Simulation summary

When tetragonal Co₈Ga [I4/mmm] is calculated with r²SCAN, the modulus of rigidity (G) is 90 GPa and the elastic modulus (E) is 234 GPa.
When La3ScO6 [Ia-3] is calculated with NEVPT2, the vertical excitation energy to the ⁴T2 state of Cr(III) is 1.645 eV and the energy of the ⁴T1(F) ligand-field band of trivalent chromium is 2.58 eV.
We ran r²SCAN on tetragonal Bi₃₁FeO₃₂Se₁₆ [P4mm] and found that its crystal density is 9.31 g/cm3, its signed distance to the hull of all other phases (positive above) is 19 meV atom⁻¹ and its cohesive energy is 3.62 eV/atom.
When monoclinic CaYBiSe₄ [P2/m] is calculated with r²SCAN, the αV/3 at 300 K (r2SCAN, full QHA) is 12.8 ×10⁻⁶ K⁻¹ and the r²SCAN fraction of the positive part of CTE(300 K) compensated by modes with γi < 0 is 0.00 %.
When Gd2HfB4 [C2/m] is calculated with r²SCAN, the enthalpy of formation is -0.66 eV/atom.
We ran r²SCAN on cubic Sc₃AlO₆ [Ia3̄] and found that its modulus of rigidity (G) is 94 GPa and its elastic modulus (E) is 242 GPa.
When the (110) face of monoclinic Ni₂Te₃O₈ [C2/c] is calculated with r2SCAN+U, the IP is 6.34 eV.
When monoclinic Sr₃WO₆ [P2₁/c] is calculated with r²SCAN, the electronic contribution to the dielectric constant from r2SCAN is 3.91.
When Al24WB7N32 [P1] is calculated with r²SCAN (remark: the magnetic order is undecided), the magnetization M is 0.02 μB per atom.
We ran r²SCAN on the (102̄) face of monoclinic Cs₃AcF₆ [P2₁/c] and found that its γ_surf is 0.22 J/m2.
When vanadium at the Si position in tetragonal BeCdSi₂As₄ [I4̄] is calculated with r2SCAN, against HSE06's band edges, the donor energy level below the bottom of the conduction band is 1.70 eV, the acceptor level position above Ev is 0.47 eV and the trap depth of the deepest defect level, relative to the nearest band edge is 0.47 eV.
We ran HSE on orthorhombic BiGaTe [Pnma] and found that its computed band-gap energy is 1.03 eV.
When ZnTiO3 (R-3) is measured, the band gap is 3.1 eV. When ilmenite-type ZnTiO3 [R-3] is calculated with G0W0 with the Bethe-Salpeter equation (from r2SCAN), the computed G0W0+BSE optical gap is 4.55 eV, the lowest direct exciton energy (G0W0+BSE) is 4.57 eV and the computed exciton binding energy Eb accounted for in the optical band gap is 0.51 eV.
When the (511̄) face of monoclinic RhGa₁₅Ge₄Sb₈Te₄ [Cm] is calculated with r²SCAN, the γ_surf is 0.59 J/m2.
We ran r²SCAN on the (0001) face of hexagonal CaZnSi [P6̄m2] (remark: on (0001), nearest to Ca) and found that its energy barrier for H₂ dissociation from the molecularly adsorbed state (r²SCAN) is 0.11 eV and its r2SCAN transition-state energy for H₂ dissociation is -0.01 eV.
We ran HSE on chalcopyrite NaPN2 [I-42d] and found that its computed smallest direct band-gap energy Eg,dir is 6.36 eV.
Experiment gives Cu2CdSiS4 (Pmn21) a volume of 19.24 Å³/atom (diffraction). We ran HSE06+D3 on Cu2CdSiS4 [Pmn21] and found that its mean atomic volume is 18.6 Å3/atom.
When rhodium dissolved at low concentration in tetragonal FeCo₈ [I4/mmm] is calculated with r²SCAN, the solution energy of Rh is -0.33 eV, the enthalpy of dissolution per Rh atom at saturation is -0.27 eV and the misfit volume of Rh is 3.5 Å^3.
We ran r2SCAN+rVV10 on V_As⁰ in monoclinic RuAsS [P2₁] (As-rich conditions) and found that its formation energy is 2.77 eV.
When orthorhombic ZrTaOs [Imma] is calculated with r²SCAN, the bulk modulus K is 216 GPa.
When cubic Mn(NO₃)₂ [Pa3̄] is calculated with r²SCAN, the modulus of rigidity (G) is 10 GPa and the elastic modulus (E) is 27 GPa.
We ran r²SCAN on cubic IrPSe [P2₁3] and found that its mean atomic volume is 16.5 Å3/atom.
When the (101) face of orthorhombic MnB₄ [Pnnm] is calculated with r²SCAN, the adsorption energy of intact H₂O (r²SCAN) is -0.31 eV.
When tetragonal AgAl₃As₂Se₂ [P4̄m2] is calculated with G0W0 from r2SCAN, the computed QP gap at the G0W0 level is 2.41 eV.